Computed values

Within r2SCAN meta-GGA, Zr2HfN [Cmc21, no. 36] (under biaxial strain of -3% in the (010) plane) is found to have a mean atomic volume of 17.2 Å^3/atom. CTe2 (carbon ditelluride) [P42/mnm, no. 136] was studied in HSE06+D3, where its mean atomic volume equals 40.3 Å^3/atom. Within PET-MAD-S 1.6+D3(BJ) (machine-learned potential), hexagonal gallium monosulfide is found to have a mean atomic volume of 21.3 Å^3/atom. Experiment gives it a volume of 21.57 Å³/atom (diffraction). Within r²SCAN+D3(BJ), C4H4O2 [P-1] (at 1 GPa) is found to have a mean atomic volume of 9.1 Å^3/atom. When C4H4O2 (P-1) at ambient pressure is measured, the volume is 10.66 Å³/atom (190 K, diffraction). Within DFT (PBEsol), Ga4NiMn [P4/mmm, no. 123] is found to have a mean atomic volume of 14.3 Å^3/atom. La3TiAl2O9 [P-3m1] (-3% biaxial strain in the (11-20) plane) was studied in r2SCAN meta-GGA, where its mean atomic volume equals 10.9 Å^3/atom. Within PET-MAD-S 1.6+D3(BJ) (machine-learned potential), CN6O [Pnma, no. 62] (at 2 GPa) is found to have a mean atomic volume of 11.7 Å^3/atom. Experiment gives CN6O (Pnma) at ambient pressure a volume of 13.58 Å³/atom (150 K, diffraction). Within r2SCAN meta-GGA, GaSnBO4 [Pnma, no. 62] is found to have a mean atomic volume of 12.1 Å^3/atom. Within PET-OMat-S (machine-learned potential), TaNiP [Pnma] is found to have a mean atomic volume of 13.0 Å^3/atom. Within HSE06 hybrid DFT, Ag3Na3As2 [R-3m, no. 166] ([1-100] axis strained uniaxially by +2.4%) is found to have a mean atomic volume of 24.0 Å^3/atom. Co4WNb5 [P4/mmm, no. 123] was studied in HISS, where its mean atomic volume equals 14.4 Å^3/atom. Within r2SCAN meta-GGA, Mg5Hg2S4Se3 [R3m, no. 160] is found to have a mean atomic volume of 25.1 Å^3/atom. Within rMS-RPBEl, GaPd2Pt [P4/mmm, no. 123] is found to have a mean atomic volume of 14.6 Å^3/atom. Within r2SCAN meta-GGA, alpha2-trititanium aluminide (under biaxial strain of -0.5% in the (11-20) plane) is found to have a mean atomic volume of 16.5 Å^3/atom. In experiments on unstrained Ti3Al (P63/mmc), the volume is 16.72 Å³/atom (300 K, diffraction). C10H8I2N2Pt [C2/c, no. 15] was studied in HSE06+D3, where its mean atomic volume equals 13.3 Å^3/atom. When it is measured, the volume is 13.24 Å³/atom (295 K, diffraction). Ru3IrGa4 [R-3m] was studied in SevenNet-l3i5 (machine-learned potential), where its mean atomic volume equals 14.0 Å^3/atom. CsCl-type YAu was studied in DFT (PBEsol), where its mean atomic volume equals 22.3 Å^3/atom. Measurements on it find a volume of 22.54 Å³/atom (diffraction). W2Ta [Fd-3m, no. 227] was studied in HSE06 hybrid DFT, where its mean atomic volume equals 17.2 Å^3/atom. NiV3TiZr [R3m, no. 160] was studied in HSE03, where its mean atomic volume equals 14.8 Å^3/atom. TaNb2C2 [C2/c, no. 15] was studied in DFT (PBEsol), where its mean atomic volume equals 12.8 Å^3/atom. Within vdW-DF-cx, As2SSe2 [C2/m, no. 12] (at 1 GPa) is found to have a mean atomic volume of 22.6 Å^3/atom. Within DFT (PBEsol), CoFeSi [Pnma, no. 62] (at 5 GPa) is found to have a mean atomic volume of 10.1 Å^3/atom. InCrO4 [P-3m1, no. 164] was studied in r2SCAN meta-GGA, where its mean atomic volume equals 16.1 Å^3/atom. Within SevenNet-l3i5 (machine-learned potential), Al2B3P4As [R3m, no. 160] (under biaxial strain of -1% in the (0001) plane) is found to have a mean atomic volume of 14.8 Å^3/atom. Within vdW-DF, SF6 (sulfur(VI) fluoride) [Im-3m, no. 229] (at 6 GPa) is found to have a mean atomic volume of 11.9 Å^3/atom. Experimentally, SF6 (C2/m) at ambient pressure has a volume of 12.64 Å³/atom (diffraction). Within r2SCAN meta-GGA, NiPtTi2Ge2 [R3m, no. 160] is found to have a mean atomic volume of 16.2 Å^3/atom. Zn4CuAu [C2/m, no. 12] was studied in HSE06 hybrid DFT, where its mean atomic volume equals 14.6 Å^3/atom. Within DFT (PBEsol), AuY4AsSe2 [P2/m, no. 10] ([010] axis strained uniaxially by +1.6%) is found to have a mean atomic volume of 23.9 Å^3/atom. SrCaMg2Cu4 [P4/mmm] (-1% uniaxial strain along [100]) was studied in DFT (PBEsol), where its mean atomic volume equals 19.2 Å^3/atom. Within r²SCAN+SOC, MoHfSi2C4 [P3m1, no. 156] is found to have a mean atomic volume of 12.4 Å^3/atom. Ta2WCo9 [R3m] was studied in MACE-MPA-0 (machine-learned potential), where its mean atomic volume equals 12.0 Å^3/atom. Within DFT (PBEsol), Fe5Cr3 [Cmmm, no. 65] (remark: doubtful) is found to have a mean atomic volume of 10.5 Å^3/atom.